DFT results

With r2SCANh, we obtain for CuTaO3 in R-3c a volume of 10.9 Å³ per atom.
Calculations on La5ZnI4 in I4/m with r2SCAN+rVV10 yield a volume of 33.2 Å³ per atom.
Calculations on CdInPS in R3m with hybrid DFT (HSE06) yield a volume of 25.6 Å³ per atom.
Calculations on CuRuO4 in Cmmm with DFT (r2SCAN) yield a volume of 10.1 Å³ per atom.
With DFT (r2SCAN), we obtain for NaGeIO6 in P312 a volume of 12.5 Å³ per atom.
Calculations on TbScO3 in Pnma with hybrid DFT (HSE06) yield a volume of 12.3 Å³ per atom. As measured, it has a volume of 12.39 Å³/atom (diffraction).
Calculations on LiTlTe in P4/nmm with HSE06+D3 yield a volume of 26.2 Å³ per atom.
With DFT (r2SCAN), we obtain for NaPbF3 in Pna21 a volume of 15.3 Å³ per atom.
Calculations on L11 AgSbTe2 with DFT (r2SCAN) yield a volume of 28.4 Å³ per atom. Experimentally, AgSbTe2 (P4/mmm) has a volume of 27.91 Å³/atom (293 K, diffraction).
With r2SCAN+rVV10, we obtain for CaGe3Se4 in R3m a volume of 24.2 Å³ per atom.
With hybrid DFT (HSE06), we obtain for Pb2SnO4 in P4_2/mbc a volume of 17.7 Å³ per atom.
With DFT (r2SCAN), we obtain for Sc5Sn4 in Cmce a volume of 24.1 Å³ per atom.
With DFT (r2SCAN), we obtain for MnN in F-43m a volume of 11.0 Å³ per atom.
Calculations on BaLaMgRuO6 in Cm with DFT (r2SCAN) yield a volume of 12.7 Å³ per atom.
With DFT (r2SCAN), we obtain for Tb4PtZn3 in P4/mmm a volume of 22.2 Å³ per atom.
With r2SCAN+U, we obtain for CaV3O6 in P42/nmc a volume of 10.4 Å³ per atom.